DFT results

* monoclinic HfO2 [P21/c], +1% uniaxial strain along [001]: evGW0@PBEsol computed Eg^dir 6.086 eV; vs experiment: unstrained HfO2 (monoclinic, P21/c): smallest direct gap 5.61 eV (powder, 300 K, diffuse reflectance)
* MgK2GeTe4 [I-42m, No. 121], on the lattice of K2MgSnTe4: r2SCAN wavenumber of the lowest-lying optical phonon at the Brillouin zone centre (negative if imaginary) 56.30 cm^-1
* Ti2NbAl5 [Pmmm]: MS-PBEl electronic DOS in a window of about ±0.2 eV centered on the Fermi energy 0.400 states/eV per atom
* ScY3Mg2 [P4/mmm, No. 123], -1.5% uniaxial strain along [100]: r2SCAN wavenumber of the lowest-lying optical phonon at the Brillouin zone centre (negative if imaginary) 69.68 cm^-1
* InCu2 [Cmcm, No. 63], +1% biaxial strain in the (001) plane: LDA cell volume per atom 14.5 Å^3/atom
* TiFeF6 [P-1, No. 2]: MS1 (remark: not the ground state) net magnetization 0.00 Bohr magnetons per atom
* YBr2Cl [P1]: rev-vdW-DF2 computed bandgap 3.88 eV
* K2TeSe3 [Cc, No. 9]: r2SCAN (remark: doubtful: it relaxed to a cell whose proportions differ from the given one's by over 8%) shear sound speed (polycrystalline) 1.434 km/s, ΘD (elastic) 144.7 K
* Zr4CN2 [I4/mmm, No. 139]: r2SCAN basal-plane resistivity due to electron-phonon scattering at 300 K 44.07 uOhm cm, e-ph resistivity at 300 K (I ∥ c) 40.10 uOhm cm, total EPC strength λ 0.709, electron MFP at 300 K 3.169 nm
* VTi2HfN4 [P3m1, No. 156]: HSE06 (remark: doubtful: it includes the strain energy of another functional's geometry) heat of formation -1.49 eV atom⁻¹
* Al3CuNi2 [P-3m1, No. 164], on the lattice of Pd2CuAl3: PBEsol (remark: without LO-TO splitting) top zone-centre optical mode 268 cm^-1
* AuNiY2C [P4/mmm, No. 123], on the lattice of Y2NiCuC: r2SCAN net magnetization 0.00 Bohr magnetons per atom
* CdBeGe2As4 [I-4, No. 82]: PBEsol heat of formation -0.07 eV atom⁻¹
* Y2LuLaO6 [Pm, No. 6], +1% uniaxial strain along [100], other dimensions held: r2SCAN+rVV10+SOC ΔE vs. the undeformed cell 0.753 meV per atom, uniaxial stress σ (positive in tension) 1.722 GPa
* SnAuSb [P3m1, No. 156], at 6 GPa: HSE12s electronic DOS in a window of about ±0.2 eV centered on the Fermi energy 0.356 states/eV per atom, average electron speed at the Fermi level 13.37 10⁵ m/s
* Mo2Ti3Si2C7 [R3m, No. 160]: PBEsol cell volume per atom 12.0 Å^3/atom